crystal & symmetry & system & expt. & theory & remark & result \\
\hline
HfZrCN & R3m, No. 160 & neutral nitrogen monovacancy, 28-atom simulation cell, with respect to the elemental phases & - & DFT-PBEsol & - & defect formation energy 3.29 eV \\
AlBAs2 & - & (11-20) film, about 9 Å thick ({110} on the underlying cubic axes) & - & LAK & - & electron affinity 4.35 eV \\
CoPt2NiSi2 & R3m & Zn substituting for Si (next to 1 Co, 3 Ni and 3 Pt), 25% Zn & - & DFT-r2SCAN & - & density of states within about 0.4 eV of the Fermi level 0.452 states/eV per atom; spin polarisation near the Fermi level -21.84 %; net spin moment of the cell 2.12 μB; largest spin moment on one atom 1.236 μB \\
AlB2-type MgB$_2$ & - & boron-site aluminum, 1-in-16 replacement & - & DFT-r2SCAN & - & density of states within about 0.4 eV of the Fermi level 0.218 states/eV per atom \\
LiCuClBr & P3m1 & (11-20) surface, 5.8 Å film & - & DFT-r2SCAN & - & surface energy 0.11 J/m2 \\
cristobalite-type BAsO$_4$ & - & neutral oxygen monovacancy, 30-atom simulation cell, with respect to the elemental phases & - & MACE-MPA-0+D3(BJ) (machine-learned potential) & - & defect formation energy 2.66 eV \\
GaAlN2 & Pmc21 & (010) surface, 5.4 Å film & - & DFT-PBE & doubtful: it includes the strain energy of another functional's geometry & surface energy 1.54 J/m2 \\
Ti$_4$HgPbC$_2$ & P-6m2, No. 187 & (11-20)-oriented surface, 4.7 Å slab & - & PET-OMAD-S (machine-learned potential) & - & surface energy 2.09 J/m2 \\
TaMoN2 & P3m1 & (11-20) surface, 4.6 Å film & - & DFT-r2SCAN & - & density of states within about 0.2 eV of the Fermi level 0.370 states/eV per atom \\
InGaTe$_2$ & Pm, No. 6 & two-dimensional structure, 2 layers thick & - & r2SCAN+rVV10 & doubtful & electron affinity 4.10 eV \\
Al3PAs2 & Cc & neutral Al vacancy (site 2 of 3), 36-atom cell, from the pure elements & - & DFT-PBE & doubtful: it includes the strain energy of another functional's geometry & defect formation energy 4.14 eV \\
B$_2$O$_3$ & R-3c, No. 167 & two-dimensional structure, 4 layers thick & - & r2SCAN+rVV10 & - & mean distance to the nearest neighbour 1.367 Å; height between the outermost atoms 8.938 Å; mean spacing of the layers 2.973 Å \\
wurtzite GaN & - & (10-10)-oriented surface, 5.6 Å slab & electron affinity 4.06 eV ((10-10) face, scanning tunnelling spectroscopy in vacuum) & HSE06@PBE & - & electron affinity 3.63 eV \\
dhcp Au & - & (0001)-oriented surface, 7.2 Å slab & Au (phase not stated): work function 5.1 eV (clean surface in vacuum) & RPBE & - & work function 5.01 eV \\
InGa$_4$P$_2$As$_3$ & R3m, No. 160 & indium-site lead, 1-in-4 replacement & - & WC & doubtful: it includes the strain energy of another functional's geometry & substitution energy 1.32 eV \\
Ga$_2$Al$_2$P$_3$As & Cm, No. 8 & (010)-oriented surface, 7.8 Å slab & - & HSE06@PBE & - & electron affinity 3.62 eV \\
Al$_2$PAs & P3m1, No. 156 & neutral arsenic monovacancy, referenced to the elemental phases, 36 atoms per supercell, biaxial ε$_∥$ = +1.2% in (0001) & - & DFT-PBE & - & defect formation energy 4.03 eV \\
Mo$_2$CoS$_4$ & C2/m, No. 12 & (100)-oriented surface, 11.0 Å slab & - & DFT-PBE & - & work function 3.79 eV \\
Zn$_4$S$_3$Se & P3m1, No. 156 & (11-20)-oriented surface, 3.8 Å slab & - & DFT-HSE06 & - & electron affinity 2.74 eV \\
SnGeSTe & Cm & (010) surface, 6.3 Å film & - & DFT-PBE & - & ionization energy 4.66 eV \\
Sr5P3O12 & P-1 & - & - & DFT-PBEsol & doubtful & energy of formation -2.53 eV/atom \\
Cu$_4$OSe & P-43m, No. 215 & - & - & DFT-PBEsol & - & lowest optical phonon at the zone centre (negative if imaginary) -33.50 cm⁻¹ \\
Al2NP & R3m & Ge substituting for P, 1 in 7 & - & DFT-PBE & doubtful: it includes the strain energy of another functional's geometry & substitution energy 2.37 eV \\
KCrP$_2$S$_7$ & C2, No. 5 & neutral antisite phosphorus on the sulfur sublattice (site 3 of 4), 33 atoms per supercell & - & DFT-PBE & - & calculated widest gap near the Fermi level 0.689 eV; calculated gap between filled and empty levels 0.689 eV \\